Crystal  Symmetry  Functional  E_form [eV/atom]  measured
tungsten molybdenum carbide WMoC2  P63/mmc  PBE  -0.03  -
ErRhGa intermetallic  Pnma  PBE  -0.90  -
GeSbH4Cl3  P1  HSE06+D3  -0.32  -
CsPbI3  P63/mmc  r2SCAN+rVV10  -1.16  CsPbI3 (Pnma): formation enthalpy -538.9 kJ/mol (solution calorimetry in DMSO)
Y2Zn2Ge2Te  R-3m  PBE  -0.73  -
titanium oxide TiO2  P-3m1  r2SCAN  -3.21  TiO2 (phase not stated): formation enthalpy -939.7 kJ/mol (298.15 K)
g-C3N4  P-6m2  r2SCAN+rVV10  0.30  -
TcK2OCl4  P4/mmm  r2SCAN+rVV10  -1.81  -